Simulation summary

vdW-DF3-opt1 predicts that a (11-20)-oriented C40 TaGe2 surface (d_slab = 4.1 Å) has an E_vac − E_F of 4.68 eV.
MACE-MPA-0 (machine-learned potential) predicts that Hf4Ir4Co2Ni2AlGa3 [Fmm2] (remark: doubtful: it relaxed to a cell whose proportions differ from the given one's by over 8%) has a volume of 15.0 Å³/atom.
HSE06 gives a neutral vacancy on the carbon sublattice (site 1 of 2) in K2HN3C3O3 [Cmcm, orthorhombic] (24-atom host supercell) a calculated maximum gap around the Fermi energy of 4.764 eV and a calculated energy separation between the highest filled and lowest empty states of 4.764 eV. As measured, undoped K2HN3C3O3 (Cmcm) has an optical gap of 4.94 eV (UV absorption cut-off edge).
HSE06 gives cobalt nickel silver antimonide (Co3NiAg2Sb8) [Cm, monoclinic] a volume of 20.1 Å³/atom.
MS0 predicts that intermetallic In3Ga2Sn2 [C2/m, monoclinic] (remark: doubtful: it includes the strain energy of another functional's geometry) has a formation energy of 0.05 eV/atom.
r²SCAN+D3(BJ)-ATM gives the (1 0 0) face of strontium palladium arsenide (Sr2Pd4As3) [I-4m2, tetragonal] (d_slab = 6.4 Å) an E_vac − E_F of 3.85 eV.
r2SCAN gives Nb substituting for Ta (site 1 of 3) in TaMoC2 [P3] (1 in 9) a unit-cell parameter a of 5.259 Å, a c-axis length of 5.843 Å, a ⟨d_NN⟩ (dopant site, 6-fold coordination) of 2.200 Å and a relative variation of the volume per atom of 0.025 %.
r2SCAN gives a neutral Rh-on-In antisite in RhPt5In2 [Pbam] (32-atom cell) an average outward relaxation of the first-neighbor shell around the defect of -0.050 Å and a largest displacement of a host atom of 0.068 Å.
BEEF-vdW gives a (1 0 1)-oriented intermetallic MoNi4 surface [I4/m, tetragonal] (d_slab = 6.0 Å) an E_vac − E_F of 4.97 eV.
r2SCAN predicts that bismuth on the hafnium site in tetragonal SrHfO3 (1-in-8 replacement) has a unit-cell parameter a of 5.770 Å, a c-axis length of 8.357 Å, a ⟨d_NN⟩ (dopant site, 6-fold coordination) of 2.183 Å and a relative variation of the volume per atom of 1.703 %.
PBEsol predicts that nitrogen on the boron site in lanthanum platinum zinc boride (La3Pt9ZnB2) [P-3m1, trigonal] (1-in-4 replacement) has a density of states within about 0.4 eV of the Fermi energy of 0.257 states/eV per atom.
HSE06 gives nitrogen on the oxygen site (site 3 of 4) in zinc oxide (ZnO) [R3m, rhombohedral] (25% N-doped) a calculated energy separation between the highest filled and lowest empty states of 0.000 eV.
HSE06 gives a (1 1 0)-oriented half-Heusler MgPdSb surface [F-43m, cubic] (d_slab = 15.5 Å) a calculated energy gap of 0.00 eV.
r2SCAN predicts that the (110) surface of FeCo2Pt3Ni2 [P4mm] (5.7 Å film) has an E_vac − E_F of 4.98 eV.
r2SCAN predicts that germanium on the arsenic site (site 2 of 4) in barium indium arsenide (BaIn2As2) [P2/m, monoclinic] (1-in-16 replacement) has a calculated maximum gap around the Fermi energy of 0.272 eV and a calculated energy separation between the highest filled and lowest empty states of 0.000 eV.
PBEsol predicts that a (0001)-oriented intermetallic Ru4Co surface [R-3m, rhombohedral] (d_slab = 10.6 Å) has an E_vac − E_F of 5.00 eV.
HSE06+D3(BJ) gives a neutral vacancy on the lanthanum sublattice in calcium lanthanum nitride (Ca2LaN2) [R-3m, rhombohedral] (35-atom supercell, referenced to the pure elements) (remark: doubtful: it includes the strain energy of another functional's geometry) an E_form of 5.92 eV.
r²SCAN+SOC gives the (1 0 0) face of lanthanum copper aluminum silicide (LaCuAlSi2) [I-4m2, tetragonal] (d_slab = 6.1 Å) an E_vac − E_F of 3.79 eV.
r2SCAN predicts that the (010) surface of PbSnSTe [Cm] (6.4 Å film) has an electron affinity (EA) of 3.92 eV.
rev-vdW-DF2 predicts that a neutral selenium-on-molybdenum antisite defect (site 2 of 3) in TaMo3S3Se5 [P3m1, trigonal] (36-atom host supercell) has an average outward relaxation of the first-neighbor shell around the defect of 0.158 Å and a largest displacement of a host atom of 0.207 Å.
r2SCAN predicts that a sheet of WO2Cl2 [Cc] (2 layers) has a calculated smallest valence-to-conduction band gap at the same k-point of 2.536 eV. In the lab, bulk WO2Cl2 (Cc) shows a band gap of 2.8 eV (UV-vis diffuse reflectance).
HSE06 gives CsRb3Ag2PAs [Pm, monoclinic] a mean separation ⟨d⟩ between cesium and its 15 closest neighbors of 3.906 Å and a mean separation ⟨d⟩ between rubidium and its 15 closest neighbors of 3.904 Å.
HSE06 predicts that a (1 1 0)-oriented intermetallic Ti2NbIn surface [P4/mmm, tetragonal] (d_slab = 7.1 Å) has a calculated energy gap of 0.00 eV.
PBEsol gives Rb2SrSn2S4 [C2/m] an electron effective mass m* of 0.39 mₑ.
PET-OMAD-S (machine-learned potential) gives TiWMo2Se4Te4 [Cm, monoclinic] (remark: doubtful: it includes the strain energy of another functional's geometry) a formation energy of -0.49 eV/atom.
r²SCAN+D3(BJ)-ATM gives a (10-10)-oriented NiAs-type NbS surface [P6_3/mmc, hexagonal] (d_slab = 8.5 Å) a γ_surf of 1.24 J/m².
EV93 predicts that a neutral vacancy on the magnesium sublattice (site 1 of 2) in magnesium zirconium tin oxide (Mg2ZrSnO6) [R3, rhombohedral] (40-atom host supercell) has a net magnetic moment of the simulation cell (spin only) of 2 Bohr magnetons and a maximum local spin moment of 0.241 Bohr magnetons.
SOGGA predicts that Li4Bi4Se3S [Cm] has a ΔE_mix vs. P21/m LiBiS and P21/m LiBiSe of -2.190 meV atom⁻¹.
PBEsol+DMFT predicts that a (1 1 0)-oriented intermetallic Ta3VW4 surface [P4/mmm, tetragonal] (d_slab = 4.5 Å) has a maximum dynamically screened moment of a d shell in the paramagnetic state of 0.222 Bohr magnetons, a maximum short-time (τ = 0) d-shell moment of 1.835 Bohr magnetons and a m*/m_band of 1.036.
GW (G0W0@r²SCAN) gives the (0 1 0) face of yttrium copper oxide (YCuO3) [Pbcm, orthorhombic] (d_slab = 6.1 Å) a calculated smallest valence-to-conduction band gap at the same k-point of 3.151 eV.
PBEsol gives the (10-10) surface of BaNi2Ge [P63/mmc] (7.1 Å film) (remark: doubtful) a density of states within about 0.2 eV of the Fermi energy of 0.738 states/eV per atom.
r2SCAN gives the (101) surface of Sr2PdIn2Sn4 [I4/mmm] (11.4 Å film) an E_vac − E_F of 3.78 eV.